| formula | space group | system | method | remark | result | experiment |
|---|---|---|---|---|---|---|
| GaAl3P2Sb2 | Amm2 | Pb substituting for Ga, 1 in 4 | HSE06 hybrid DFT | doubtful: it includes the strain energy of another functional's geometry | ΔE$_{sub}$ 1.66 eV | - |
| BiSbSTeSe | Cm | - | DFT-LDA | doubtful: it includes the strain energy of another functional's geometry | formation energy -0.24 eV/atom | - |
| Mo$_{2}$TaTi(001) surface | Cmcm | 6.7 Å film | r2SCAN meta-GGA | - | workfunction 4.72 eV | - |
| Cd$_{5}$MgS$_{4}$Te$_{2}$ | P3m1 | point defect V$_{S}^{0}$ (site 2 of 4), 36-atom cell | HSE06 hybrid DFT | - | average outward movement of the atoms coordinating the defect site -0.276 Å; maximum change in position of a host atom 0.711 Å | - |
| LiCaSb | Pnma | - | r2SCAN meta-GGA | - | a-axis lattice constant 7.661 Å; cell parameter along the b axis 4.634 Å; cell length c 8.334 Å | a = 7.643, b = 4.632, c = 8.292 Å (on the paper's own axes) |
| Ni$_{2}$PtCo$_{2}$ | - | (001)-oriented slab, about 8 Å thick ({110} on the underlying tetragonal axes), with Pd for the outermost Co | HSE06 hybrid DFT | - | near-Fermi-level density of states (DOS, window half-width ≈ 0.2 eV) 0.233 states/eV per atom; spin polarization near the Fermi level -13.43 %; largest local spin magnetic moment μ$_{spin}$ 2.270 μ_B | - |
| AgZnInSe3 | Cm | (010) surface, 4.1 Å film | r2SCAN meta-GGA | - | VBM depth below vacuum 5.70 eV | - |
| Al$_{2}$NbTi | P4/mmm | point defect Ti$_{Al}^{0}$, 32-atom cell, from the pure elements | GGA-PBEsol | - | ΔE$_{f}$ 0.71 eV | - |
| Al$_{4}$Ru$_{5}$Cr | P4/mmm | - | r2SCAN+rVV10 | doubtful: it includes the strain energy of another functional's geometry | formation energy -0.56 eV/atom | - |
| Na$_{5}$H$_{4}$F | C2/m | - | optB88-vdW | - | electron band mass 0.56 m0 | - |
| Al$_{4}$InZn$_{3}$Sr$_{2}$ | P-4m2 | - | r2SCAN meta-GGA | - | a-axis lattice constant 4.381 Å; cell length c 11.25 Å | - |
| Al$_{3}$SbAs$_{2}$ | Cmcm | - | MACE-MPA-0 (machine-learned potential) | - | bulk modulus B 72 GPa | - |
| perovskite SnCdO$_{3}$ | - | - | r2SCAN meta-GGA | - | V/N 12.2 Å3/atom | - |
| Fe4Al3 | - | (001) film, about 10 Å thick ({100} on the underlying cubic axes), with In for the outermost Al | HISS | doubtful | workfunction 3.94 eV | - |
| Co2Ni3 | I4/mmm | (110) surface, 5.2 Å film | r2SCAN meta-GGA | - | near-Fermi-level density of states (DOS, window half-width ≈ 0.2 eV) 1.008 states/eV per atom; spin polarization near the Fermi level -72.94 %; largest local spin magnetic moment μ$_{spin}$ 2.101 μ_B | - |
| TiCoNiAl | F-43m | Pd substituting for Co, 1 in 8 | r2SCAN meta-GGA | doubtful: a missing or small moment may come from starting with too little spin, or none | near-Fermi-level density of states (DOS, window half-width ≈ 0.4 eV) 0.833 states/eV per atom | - |